DFT results

PBE0@PBE run on LaBiAl2O6 in I-42m finished: calculated band gap = 4.6 eV
PBEsol run on monoclinic Sc₅InAlN₇ in Cm finished: hole mass (harmonic mean over directions) = 0.574 m_e
PW91 run on monoclinic MnVO₂S₂ in Pm, under an applied pressure of 8 GPa (remark: doubtful) finished: volume = 13 Å³/atom
LDA run on monoclinic ordered Sn₀.₂₅Ge₀.₇₅O₂ in C2/m finished: mean electron effective mass = 0.23 m_e
HSE06@PBE run on tetragonal Cs₂NaAuCl₆ in I4/mmm, +2.4% biaxial strain parallel to (110) finished: calculated smallest direct gap = 2.332 eV
PBE+D3 run on Sb₂STe₂, freestanding sheet, biaxial strain ε_∥ = +1.5% (remark: without LO-TO splitting) finished: highest zone-center phonon frequency = 214 cm-1
EAM (force field) run on L11 NiCu in R3̄m, +1% biaxial strain parallel to (0001) finished: energy relative to the unstrained cell = 2.225 meV/atom, mean in-plane stress, positive in tension = 3.033 GPa
rev-vdW-DF2 run on α-MoTe₂, +1.5% biaxial strain parallel to (0001) finished: lattice constant a = 3.587 Å, lattice constant c = 13.95 Å, density = 7.501 g/cm³, mean distance to the nearest neighbour = 2.742 Å, shortest distance from Mo to its first shell of neighbours = 2.742 Å, longest distance from Mo to its first shell of neighbours = 2.742 Å; vs measured: unstrained MoTe2 (2H (α), P63/mmc): density = 7.8 g/cm³; unstrained MoTe2 (2H, P63/mmc): a = 3.519, c = 13.964 Å (slightly Te-deficient, MoTe2-x with x 0.01-0.1)
r²SCAN run on monoclinic InGaAl₂O₆ in Cm, -3% biaxial strain parallel to (010) finished: volume = 10 Å³/atom
LDA run on In3GaS4 in Pm finished: mean electron effective mass = 0.14 m_e
HSE06 run on cubic BP finished: calculated band gap = 2.1 eV; vs measured: band gap = 2.1 eV
MACE-MPA-0 (machine-learned potential) run on orthorhombic Ag₆AlSb in Pmm2 finished: bulk modulus = 74 GPa
PBEsol run on orthorhombic ordered FeS₀.₂₅Te₀.₇₅ in Pmm2, +1% biaxial strain parallel to (100) (remark: doubtful) finished: volume = 20 Å³/atom
HSE06@PBE run on SnGeSe4 in I-4 finished: calculated smallest direct gap = 2.186 eV
PBEsol run on WReS₄, freestanding sheet finished: work function = 4.4 eV
SevenNet-l3i5 (machine-learned potential) run on CaCl2, sheet, +3% uniaxial strain in its plane, at right angles to a shortest lattice vector finished: energy relative to the unstrained cell = 3.007 meV/atom, uniaxial stress, positive in tension = 0.645 N/m
r²SCAN run on monoclinic SnWO₅ in Pm (remark: doubtful: it includes the strain energy of another functional's geometry) finished: formation energy = -2.0 eV/atom
AM05 run on wurtzite InN in P6₃mc, -3% biaxial strain parallel to (101̄0) finished: calculated band gap = 0.0 eV; vs measured: unstrained InN (P63mc): band gap = 0.7 eV (300 K, direct)
PET-OMat-S (machine-learned potential) run on tetragonal Fe₉Co₅Ni₂ in P4/mmm, ε_[100] = -3.6%, uniaxial finished: energy relative to the unstrained cell = 4.041 meV/atom, uniaxial stress, positive in tension = -3.252 GPa
MACE-MPA-0 (machine-learned potential) run on orthorhombic TiW in Cmmm, -2% biaxial strain parallel to (001) (remark: without LO-TO splitting) finished: highest zone-center phonon frequency = 239 cm-1
PBEsol run on GePH₆F, freestanding sheet finished: calculated band gap = 4.2 eV
MACE-MPA-0 (machine-learned potential) run on cubic PtIn₂ in Fm3̄m finished: shear modulus (Hill average) = 27.47 GPa, Young's modulus (Hill average) = 74.08 GPa, elastic constant C11 = 109.4 GPa, elastic constant C12 = 67.56 GPa, elastic constant C44 = 32.94 GPa
PBE+U run on GdCo2Ge in Pnma finished: net magnetic moment = 1.4 μB/atom
LDA run on α-SnO in P4/nmm, +1.5% biaxial strain in the (001) plane finished: calculated band gap = 0.3 eV; vs measured: unstrained SnO (P4/nmm): band gap = 0.7 eV (indirect, approximate)
PBE run on 2H-SiC in P6₃mc, (0001) in-plane biaxial strain of +3%, no out-of-plane cell relaxation finished: mean distance to the nearest neighbour = 1.919 Å, shortest distance from Si to its first shell of neighbours = 1.919 Å, longest distance from Si to its first shell of neighbours = 1.939 Å
LDA run on monoclinic ordered Sn₀.₆₂₅Ge₀.₃₇₅O in Cm, under an applied pressure of 1.5 GPa finished: volume = 15 Å³/atom
PBE0@PBE run on tetragonal Ba₃ZrSn₂O₉ in P4/mmm, +1.2% biaxial strain parallel to (001) finished: calculated band gap = 3.4 eV
GFN1-xTB (tight binding) run on cubic ordered InSb₀.₂₅P₀.₇₅ in P4̄3m, (001) in-plane biaxial strain of +4.5%, no out-of-plane cell relaxation finished: energy relative to the unstrained cell = 42.42 meV/atom, mean in-plane stress, positive in tension = 4.834 GPa
WC run on zircon-type ScPO₄ in I4₁/amd, +1% biaxial strain parallel to (001) finished: calculated band gap = 4.5 eV; vs measured: unstrained ScPO4 (I41/amd): optical gap = 7.5 eV (powder, exciton peak in VUV luminescence excitation spectrum)
PBEsol run on cubic Sr₂HfGeO₆ in Fm3̄m finished: volume = 12 Å³/atom
PBEsol run on tetragonal SrLaCuO₄ in I4mm, -3% biaxial strain parallel to (001) finished: volume = 13 Å³/atom
PET-OMat-S (machine-learned potential) run on cubic Ni₃HgO₄ in Pm3̄n finished: lowest optical phonon at the zone centre (negative if imaginary) = 41.99 cm⁻¹